DFT results

TaNbS5 (space group Pmm2) by GGA-PBE => V/N 22.9 Å^3/atom
Na2CoAlO4 (space group C2/m, #12), -1.6% uniaxial strain parallel to [001] by GGA-PBEsol => total energy per atom referenced to zero strain 2.347 meV per atom, uniaxial stress σ (positive in tension) -4.767 GPa
niobium arsenide (space group I41md, #109) by DFT-LDA => V/N 17.1 Å^3/atom [experiment: volume = 17.39 Å³/atom (diffraction)]
ordered WS1.5Se0.5 (space group R3m, #160) by PBE+D3(BJ) => mass density 8.358 g/cm3, average nearest-neighbour interatomic distance 2.430 Å, unit cell dimension a 3.188 Å, c 36.76 Å, average distance from the W site to its 6 nearest neighbors 2.440 Å
magnesium germanium nitride (space group R3m, #160) by GGA-PBE (remark: doubtful: the gap is so narrow that the bands may be crossed or inverted) => calculated energy band gap 0.10 eV [experiment: MgGeN2 (Pna21): band gap = 4.28 eV (film, optical transmittance)]
Sr2HgB2O6 (space group R-3m), -2% biaxial strain in the (0001) plane by r²SCAN => calculated Eg (direct) 1.857 eV
RuCu3 (space group P-6m2, #187) by MACE-MPA-0 (machine-learned potential) => lowest optical phonon frequency at Γ (imaginary shown as negative) 78.87 cm-1
Cs2LiLuCl6 (space group R-3m, #166), +2.4% uniaxial strain parallel to [11-20] by rSCAN => calculated Eg (direct) 5.821 eV
MgCdZn2O4 (space group Amm2), +2% uniaxial strain along [100] by r²SCAN+D3(BJ) => calculated Eg (direct) 1.147 eV
LuCdSn (space group F-43m) by GGA-PBEsol => formation energy -0.17 eV per atom
ordered W0.5Mo0.5 (space group Cmmm, #65), under biaxial strain of +4.5% in the (010) plane, other dimensions fixed by DFT-LDA (remark: without LO-TO splitting) => highest-frequency Γ mode without LO–TO splitting 204 cm-1
HfWTi2O8 (space group C222, #21), biaxially strained by +2% in the (001) plane by revPBE => total magnetic moment per atom 0.15 μB per atom
Ni2FeMo (space group P4/mmm, #123) by PET-OMat-S (machine-learned potential) => elastic stiffness constant C44 132.6 GPa, Poisson's ratio (Hill) 0.306, aggregate compressional wave velocity VP 5.965 km/s, S-wave velocity of the polycrystalline material 3.151 km/s, θD from elastic constants 455.1 K
ordered Nb0.75Ta0.25O2 (space group C222, #21) by r²SCAN (remark: doubtful: it includes the strain energy of another functional's geometry) => formation energy -2.81 eV per atom
As8Te9 (space group R-3m), -1% biaxial strain in the (0001) plane by PBE+D3(BJ) => V/N 25.9 Å^3/atom
ordered Zr0.5Ti0.5N (space group P-3m1, #164) by PW91 => electronic density of states near the Fermi level (within about 0.2 eV) 0.417 states/eV per atom, average Fermi velocity 3.682 10⁵ m/s